{"compound": "AlB3N3As", "space_group": "Pmm2", "method": "LAK", "calculated band gap [eV]": 0.00}
{"compound": "Ge3Si3N8", "space_group": "C2", "system": "(100)-plane biaxial strain: +4.5%", "method": "PBE0@PBE", "calculated band gap [eV]": 4.74}
{"compound": "WMoTe4", "space_group": "Pm", "method": "GGA-PBE", "calculated band gap [eV]": 0.00}
{"compound": "2H-tungsten disulphide", "method": "HSE06@PBE", "calculated band gap [eV]": 1.46, "expt.": "band gap 1.4 eV (layered van der Waals crystal, 300 K, ionic liquid-gated ambipolar transistor transfer curves)"}
{"compound": "K2TaNbO6", "space_group": "P4mm", "method": "r²SCAN", "calculated band gap [eV]": 2.00, "expt.": "KTa0.5Nb0.5O3 (alloy): band gap 3.6 eV"}
{"compound": "HfVAsP", "space_group": "Imm2", "method": "r²SCAN", "calculated band gap [eV]": 0.00}
{"compound": "zinc-blende GeC", "space_group": "F-43m", "system": "-1.5% biaxial strain in the (110) plane", "method": "GW (G0W0 from PBEsol)", "calculated band gap [eV]": 2.15}
{"compound": "TiMoSe2Te2", "space_group": "P-6m2", "method": "LDA", "calculated band gap [eV]": 0.00}
{"compound": "Cd6S2SeTe3", "space_group": "Cm", "method": "PBE0@PBE", "calculated band gap [eV]": 2.07}
{"compound": "Fe5Pd3Pt2", "space_group": "R-3m", "method": "LAK", "calculated band gap [eV]": 0.00}
{"compound": "NaSbO3", "space_group": "P4/mbm", "method": "r²SCAN", "remark": "doubtful", "calculated band gap [eV]": 1.34, "expt.": "NaSbO3 (ilmenite, R-3): band gap 3.6 eV"}
{"compound": "Ti2AuCuSi4", "space_group": "P-4m2", "system": "at 5 GPa", "method": "GGA-PBEsol", "calculated band gap [eV]": 0.00}
{"compound": "NaLiTa2O6", "space_group": "R3", "method": "AM05", "calculated band gap [eV]": 4.57}
{"compound": "InBPAs", "space_group": "R3m", "method": "LDA", "calculated band gap [eV]": 0.00}
{"compound": "TiNb5W2C4", "space_group": "Pm", "system": "uniaxial strain ε = +0.8% along [001]", "method": "GGA-PBE", "calculated band gap [eV]": 0.00}
{"compound": "Hg2MgZn3Se6", "space_group": "Cc", "method": "HSE06@PBE", "calculated band gap [eV]": 1.47}
{"compound": "rocksalt calcium selenide", "system": "uniaxial strain ε = +0.75% along [110]", "method": "GW (G0W0 from PBE)", "calculated band gap [eV]": 3.71, "expt.": "unstrained CaSe (NaCl type, Fm-3m): band gap 3.85 eV (single crystal, 2 K, indirect, X conduction band to Gamma valence band)"}
{"compound": "cubic SrZrO3", "space_group": "Pm-3m", "system": "at 2.5 GPa", "method": "GGA-PBEsol", "calculated band gap [eV]": 3.23}
{"compound": "W2SSe3", "system": "freestanding sheet, εyy = +3%, other strain components zero, y in-plane and ⊥ shortest lattice vector", "method": "GGA-PBE", "calculated band gap [eV]": 1.42}
{"compound": "Sn2GeC", "space_group": "P-4m2", "method": "GGA-PBEsol", "calculated band gap [eV]": 0.00}
{"compound": "4H-SiC", "space_group": "P63mc", "method": "RPBE", "calculated band gap [eV]": 2.27, "expt.": "band gap 3.27 eV (4H)"}
{"compound": "zincblende gallium(III) nitride", "space_group": "F-43m", "method": "r²SCAN", "calculated band gap [eV]": 2.13, "expt.": "band gap 3.3 eV (zincblende, 0 K, direct)"}
{"compound": "chalcopyrite zinc silicon arsenide", "system": "(001)-plane biaxial strain: -2%", "method": "LDA", "calculated band gap [eV]": 1.10, "expt.": "unstrained ZnSiAs2 (chalcopyrite, I-42d): band gap 1.7 eV (298 K)"}
{"compound": "cupric fluoride (CuF2)", "system": "freestanding sheet", "method": "HSE06", "calculated band gap [eV]": 4.86}